Within DFT-PBE, Ni₂CuSn (Ama2, #40) (biaxial ε_∥ = +1%, (001) plane) is found to have a cell volume per atom of 13.7 Å3/atom. When unstrained Ni2CuSn (Fm-3m) is measured, the volume is 13.05 Å³/atom (diffraction).
Within optB88-vdW, TaNb₅P₆ (Imm2, #44) (ε_biax = +2.4% in the (010) plane, all other strains zero) is found to have a near-Fermi-level density of states (DOS, window half-width ≈ 0.4 eV) of 0.293 states/eV per atom.
RbHg₂BO₃F₂ (R32, #155) was studied in WC, where its calculated bandgap energy equals 1.05 eV.
Within DFT (LDA), CdNi₃O₄ (Pm3̄m, #221) (uniaxial strain ∥ [111]: -0.5%) (remark: doubtful) is found to have a max. atomic spin moment m_s of 0.000 μB.
cubic Laves phase LuAl₂ (Fd3̄m, #227) (biaxial ε_∥ = +1.5%, (001) plane) was studied in PET-MAD-S 1.6 (machine-learned potential), where its cell volume per atom equals 19.6 Å3/atom.
Within WC, SiSn (Fm3̄m, #225) is found to have a cell volume per atom of 21.8 Å3/atom.
Within DFT (LDA), MnNiP (P6̄2m, #189) (biaxial ε_∥ = -1.2%, (0001) plane) is found to have a unit cell dimension a of 5.653 Å, a c lattice constant of 3.415 Å, a density ρ of 7.622 g/cc, an avg. NN distance r_NN of 2.196 Å, a minimum first-shell coordination distance d_min of Mn of 2.275 Å and a largest Mn–ligand distance in the first coordination shell of 2.625 Å.
lanthanum disilicate (P2₁/m, #11) (ε_biax = +1.5% in the (001) plane, all other strains zero) was studied in DFT-PBEsol, where its directionally averaged hole effective mass (harmonic mean) equals 2.038 mₑ, its elastic strain energy equals 4.781 meV atom⁻¹ and its direction-averaged in-plane stress σ_ip (positive for tension) equals 3.374 GPa.
Pt₄GeSi (C2/m, #12) was studied in optB86b-vdW, where its near-Fermi-level density of states (DOS, window half-width ≈ 0.2 eV) equals 0.256 states/eV per atom.
Within DFT-PBEsol, Ag₂AlGaSe₄ (I4̄, #82) is found to have an enthalpy of formation of -0.49 eV atom⁻¹.
TiVO₄ (Pc, #7) (uniaxial strain ∥ [001]: +1.5%) was studied in DFT-r2SCAN, where its near-Fermi-level density of states (DOS, window half-width ≈ 0.4 eV) equals 0.259 states/eV per atom, its spin polarization P close to the Fermi level equals 99.68 % and its max. atomic spin moment m_s equals 1.040 μB.
defect chalcopyrite ZnGa2S4 (I-4) (-1% biaxial strain in the (001) plane) was studied in DFT-PBEsol, where its directionally averaged hole effective mass (harmonic mean) equals 0.407 mₑ, its elastic strain energy equals 1.057 meV atom⁻¹ and its direction-averaged in-plane stress σ_ip (positive for tension) equals -0.716 GPa.
Mg₄SnSiO₈ (P3m1, #156) was studied in DFT-PBEsol, where its calculated min. direct gap equals 2.928 eV.
Nb3SnS8 (P-4m2) was studied in DFT-PBE, where its density ρ equals 4.578 g/cc, its avg. NN distance r_NN equals 2.497 Å, its unit cell dimension a equals 4.293 Å, its c lattice constant equals 12.87 Å and its average distance from the Nb site to its 4 nearest neighbors equals 2.468 Å.
Within PBE+D3(BJ), BiIn₂SbTe₆ (R3m, #160) (biaxial ε_∥ = -1%, (001) plane) is found to have a calculated bandgap energy of 0.00 eV.
cementite-type Cr₃C was studied in DFT-r2SCAN, where its unit cell dimension a equals 5.196 Å, its cell length b equals 6.565 Å, its c lattice constant equals 4.478 Å, its density ρ equals 7.305 g/cc and its avg. NN distance r_NN equals 2.031 Å. As measured, Cr3C (Pnma) has a = 5.12, b = 6.8, c = 4.58 Å (on the paper's own axes).
Within DFT-PBE, La₂Sb (I4/mmm, #139) (biaxial ε_∥ = +1%, (001) plane) is found to have a cell volume per atom of 33.3 Å3/atom. Measurements on unstrained La2Sb (I4/mmm) find a volume of 32.32 Å³/atom (diffraction).
SrCaO₂ (P6̄m2, #187) was studied in DFT-PBEsol, where its directionally averaged hole effective mass (harmonic mean) equals 0.774 mₑ.
Within DFT-PBE, Pb₂CaFeO₄ (Pmmm, #47) is found to have a magnetic moment per atom of 0.41 μ_B/atom.
B32 LiIn was studied in DFT-PBEsol, where its frequency of the lowest Γ-point optical mode (negative values denote imaginary frequencies) equals 130.8 cm⁻¹.
Within DFT-PBE, TiNbSi₂ (Immm, #71) is found to have a cell volume per atom of 15.3 Å3/atom.
Sn2Ga2Te5 (P-3m1) was studied in PET-OMat-S (machine-learned potential) (remark: doubtful: it includes the strain energy of another functional's geometry), where its enthalpy of formation equals -0.21 eV atom⁻¹.
Within rigid-ion Morse (force field), magnesium metatitanate (Pm3̄m, #221) is found to have a compression modulus of 172 GPa. In the lab, MgTiO3 (R-3) shows a bulk modulus of 161 GPa (single crystal, high-pressure single-crystal X-ray diffraction).
Within DFT (LDA), defect chalcopyrite mercury gallium selenide is found to have a directionally averaged hole effective mass (harmonic mean) of 0.200 mₑ.
Within DFT-PBE, wurtzite silicon carbide (biaxial ε_∥ = +0.75%, (0001) plane) is found to have a frequency of the lowest Γ-point optical mode (negative values denote imaginary frequencies) of 257.3 cm⁻¹.
Within DFT-PBE, HfZrSi2O8 (I-4m2) is found to have a calculated bandgap energy of 4.69 eV.
Within DFT-PBEsol, Cu₂AlGaO₄ (P3̄m1, #164) (remark: without LO-TO splitting) is found to have a highest optical phonon frequency at Γ of 775 cm⁻¹.
MoPI (P-6m2) was studied in DFT (LDA), where its near-Fermi-level density of states (DOS, window half-width ≈ 0.2 eV) equals 0.904 states/eV per atom, its spin polarization P close to the Fermi level equals 56.19 % and its max. atomic spin moment m_s equals 1.534 μB.
W₂TaSnS₈ (P6̄m2, #187) was studied in r2SCAN+rVV10, where its near-Fermi-level density of states (DOS, window half-width ≈ 0.4 eV) equals 0.212 states/eV per atom.
Within PBE+D3(BJ), Bi₂Sc₂Se₃Te₃ (Cm, #8) (pressurized to 1.5 GPa) (remark: doubtful: the gap is so narrow that the bands may be inverted) is found to have a CBM effective mass of 0.27 mₑ.
AlIn₃P₄ (P4̄3m, #215) (uniaxial strain ∥ [110]: +2%) was studied in optB88-vdW, where its directionally averaged hole effective mass (harmonic mean) equals 0.218 mₑ.
Within DFT-r2SCAN, Ta2NbPS10 (Pmm2) (at 0.5 GPa) (remark: doubtful: the cell's symmetry or starting geometry may have kept it from a lower structure) is found to have a cell volume per atom of 22.5 Å3/atom.